- cotunnite-type PbBr2 (Pnma): DFT (LDA) volume 28 Å³/atom; vs experiment: volume = 30.32 Å³/atom (diffraction)
- diplatinum silicide (Immm, No. 71): DFT-HSE06 density of states within about 0.2 eV of the Fermi level 0.261 states/eV per atom, mean Fermi velocity 9.968 10⁵ m/s
- SrCoRuGe2 (I-4m2): DFT-HSE06 (remark: without LO-TO splitting) top optical phonon 316 cm-1
- Ag2GaBS4 (I-4, No. 82): PET-OMAD-S (machine-learned potential) shear modulus (Hill average) 22.10 GPa, Young's modulus (Hill average) 60.84 GPa, elastic constant C11 111.9 GPa, elastic constant C12 73.13 GPa, elastic constant C13 69.75 GPa, elastic constant C33 95.01 GPa
- C54 titanium digermanide, under uniaxial strain of -1.5% in the [001] direction, other dimensions fixed: PET-OMAD-S (machine-learned potential) lowest optical phonon at the zone centre (negative if imaginary) 107.6 cm⁻¹
- Ta2Si3C5 (P3m1), -2.25% uniaxial strain along [0001], other dimensions held: DFT-HSE06 calculated band gap 0.0 eV
- Ti2CP (P6_3/mmc, No. 194): DFT (LDA) density of states within about 0.2 eV of the Fermi level 0.601 states/eV per atom
- magnesium orthogermanate (P-3m1, No. 164): DFT-HSE06 calculated smallest direct gap 5.426 eV; vs experiment: Mg2GeO4 (spinel, Fd-3m): optical gap = 5.1 eV (film, spectroscopic ellipsometry)
- BeGaAlTe4 (I-4, No. 82): HISS+SOC (remark: without LO-TO splitting) top optical phonon 463 cm-1
- barium aluminum oxide (P6_322, No. 182), -1.5% strain applied along the [1-100] axis: DFT-HSE06 mean transverse strain 0.391 %
- La2SSe2 (Immm, No. 71): MS2 (remark: doubtful: it includes the strain energy of another functional's geometry) energy of formation -2.1 eV/atom
- TiNi2Si2 (P4/mbm, No. 127), in the unit cell of MoNi2Si2: DFT-r2SCAN density of states within about 0.2 eV of the Fermi level 0.540 states/eV per atom, spin polarisation near the Fermi level -1.45 %
- LaY2Si6 (R-3m): r2SCAN-L density of states within about 0.2 eV of the Fermi level 0.621 states/eV per atom
- NaAgCl2 (P-4m2, No. 115): DFT-HSE06 calculated smallest direct gap 3.849 eV
- titanite-type CaGe2O5 (C2/c, No. 15), (001) plane strained biaxially by -2%: DFT-r2SCAN calculated smallest direct gap 3.709 eV
- HfZr2Se3S3 (P1, No. 1): HSE06+D3(BJ) volume 23 Å³/atom
- 3R-tantalum disulphide: rVV10 volume 20 Å³/atom; vs experiment: TaS2 (Fmm2): volume = 35.06 Å³/atom (diffraction)
- InGaSb2P4 (Amm2, No. 38): HSEsol calculated band gap 0.0 eV
- KHCl2 (I4/mcm, No. 140): SevenNet-0 (machine-learned potential) energy of formation -1.3 eV/atom
- SrRuZn (P-6m2): PET-OMat-S (machine-learned potential) volume 24 Å³/atom
- ScPtAs (F-43m, No. 216): DFT (LDA) longitudinal speed of sound in a polycrystal 4.670 km/s, transverse speed of sound in a polycrystal 2.316 km/s, elastic Debye temperature 293.2 K
- TiTa4 (R-3m, No. 166): PBEsol+DMFT largest lasting moment of a d shell in the paramagnet 0.232 μB, largest instantaneous moment of a d shell 1.619 μB, mass enhancement of the quasiparticles 1.059
- monocalcium silicate (P2_12_12_1, No. 19): DFT-PBEsol (remark: without LO-TO splitting) top optical phonon 1042 cm-1
- PdPb2 (I4/mcm, No. 140): DFT-PBEsol energy of formation -0.2 eV/atom